SCAN run on PdCu5 [C2/m], (010) in-plane biaxial strain of +1.6% finished: density of states within about 0.2 eV of the Fermi energy = 0.313 states/eV per atom
PBEsol run on HfWTi2Si4 [Pm], uniaxial strain ε = +2% along [010] finished: longest Si–X distance (X = first-shell neighbor) = 2.791 Å, mean ε_trans = -0.687 %
PBEsol run on SnPb5Si2 [Cm] (remark: doubtful: it includes the strain energy of another functional's geometry) finished: formation energy per atom = 0.35 eV/atom
PBE0@PBE run on Al4Te2SeS, two-dimensional crystal (remark: doubtful) finished: valence band maximum below the vacuum level = 5.72 eV
PBE run on MgZnSnO4 [Pmma] finished: computed band gap = 1.25 eV
PBE run on titanium(III) nitride (TiN) [Fm-3m], with the lattice vectors of ScN (remark: without LO-TO splitting) finished: highest Γ-point phonon frequency = 310 cm-1
r2SCAN run on rutile-type silicon(IV) oxide finished: computed band gap = 5.96 eV [experiment: optical gap = 8.75 eV (single crystal, 290 K, optical absorption threshold)]
r2SCAN run on Ag2CuSn [Pm], +2.4% biaxial strain in the (001) plane (remark: doubtful) finished: strain energy = 5.025 meV per atom